{"compound": "3R-copper aluminum oxide", "system": "Sc_Cu, 1 in 16", "method": "r2SCAN+rVV10", "total magnetic moment per cell [μ_B]": 0.000, "maximum site-projected spin moment [μ_B]": 0.000}
{"compound": "SrYAu₂Zn₂(112̄0) slab", "space_group": "P3̄m1", "system": "4.5 Å film", "method": "HSE06 hybrid DFT", "work function φ [eV]": 3.5}
{"compound": "Sc8CoAu5Cu2", "space_group": "I4/mmm", "method": "r2SCAN meta-GGA", "remark": "doubtful: it includes the strain energy of another functional's geometry", "enthalpy of formation [eV/atom]": -0.6}
{"compound": "ScGaO₃", "space_group": "P6₃/mmc", "method": "HSE06 hybrid DFT", "unit-cell parameter a [Å]": 3.284, "lattice parameter c [Å]": 11.76, "ρ [g/cm^3]": 4.920, "average distance from each atom to its closest neighbor [Å]": 1.967, "average distance between Sc and its 6 nearest neighbours [Å]": 2.137}
{"compound": "BaCu2Al", "space_group": "P63/mmc", "system": "(10-10) surface, 7.4 Å film", "method": "r2SCAN meta-GGA", "average distance from each atom to its closest neighbor [Å]": 2.609, "film thickness t from the outermost nuclear positions [Å]": 6.391, "shortest interatomic distance [Å]": 2.425}
{"compound": "MgZnAgF5", "space_group": "Cmc21", "method": "GGA-PBEsol", "remark": "doubtful", "harmonic average of the effective mass of holes over crystal directions [m_e]": 4.187}
{"compound": "La₃CSb(101̄0) slab", "space_group": "P6₃/mmc", "system": "12.1 Å film", "method": "HISS", "remark": "doubtful: it includes the strain energy of another functional's geometry", "E_surf [J/m²]": 0.5}
{"compound": "LiCl", "space_group": "P63/mmc", "method": "HSE06 hybrid DFT", "calculated band gap E_g [eV]": 7.8, "lab value": "LiCl (rock-salt, Fm-3m): band gap = 9.5 eV (approximate)"}
{"compound": "Ti₅Rh₄Pd", "space_group": "P4/mmm", "system": "Sc_Ti (site 1 of 3), 1 in 20", "method": "r2SCAN+D3(BJ)", "N(E) within ~0.4 eV of E_F [states/eV per atom]": 1.058}
{"compound": "W₂S₃Se", "space_group": "P3m1", "system": "Cl_Se, 1 in 4", "method": "rev-vdW-DF2", "substitution energy [eV]": 0.8}
{"compound": "Hf₃TaNi₂(110) slab", "space_group": "Fmm2", "system": "4.4 Å film", "method": "BEEF-vdW", "remark": "doubtful: it includes the strain energy of another functional's geometry", "E_surf [J/m²]": 2.1}
{"compound": "Sr₂PtZn(010) slab", "space_group": "P2₁/m", "system": "6.6 Å film", "method": "GGA-PBEsol", "N(E) within ~0.2 eV of E_F [states/eV per atom]": 0.505}
{"compound": "CsKS(100) slab", "space_group": "P4/nmm", "system": "15.1 Å film", "method": "HSE06 hybrid DFT", "ionisation energy [eV]": 3.5}
{"compound": "HfZrTa2Si2", "system": "(100) film, about 8 Å thick", "method": "HISS", "work function φ [eV]": 4.2}
{"compound": "Ge₂PtS₂Te₂", "space_group": "C2/m", "system": "2D slab, 2 layers", "method": "rVV10", "electron affinity [eV]": 5.5}
{"compound": "Hf3Ta2Ga3", "space_group": "P63/mcm", "method": "DFT-LDA", "N(E) within ~0.4 eV of E_F [states/eV per atom]": 0.594}
{"compound": "NiCuSn₂(101̄0) slab", "space_group": "P3̄m1", "system": "13.9 Å film", "method": "r2SCAN+rVV10", "work function φ [eV]": 4.5}
{"compound": "MgCdSe2", "space_group": "Cm", "method": "r2SCAN meta-GGA", "enthalpy of formation [eV/atom]": -1.1}
{"compound": "IrPt₂", "space_group": "P3̄m1", "method": "HSE06 hybrid DFT", "N(E) within ~0.2 eV of E_F [states/eV per atom]": 1.090, "mean Fermi speed [10⁵ m/s]": 4.838}
{"compound": "In₆Ga₂Bi(100) slab", "space_group": "C2/m", "system": "9.6 Å film", "method": "GGA-PBEsol", "calculated band gap E_g [eV]": 0.0}
{"compound": "PtAs(101̄0) slab", "space_group": "P6₃/mmc", "system": "13.4 Å film", "method": "HISS", "remark": "doubtful: it includes the strain energy of another functional's geometry", "E_surf [J/m²]": 0.6}
{"compound": "Ag3AuSe2", "space_group": "I4132", "method": "r2SCAN meta-GGA", "enthalpy of formation [eV/atom]": -0.1, "lab value": "formation enthalpy = -77.17 kJ/mol, or -0.1333 eV/atom (powder, 298.15 K, EMF of solid-state galvanic cells)"}
{"compound": "MgLa₂Zn₃In₄", "space_group": "C222", "system": "Ag_In (site 2 of 3), 1 in 12", "method": "GGA-PBEsol", "substitution energy [eV]": 0.3}
{"compound": "Mg3RhPt2In3", "space_group": "P-62m", "system": "(10-10) surface, 6.7 Å film", "method": "HSE12", "work function φ [eV]": 4.2}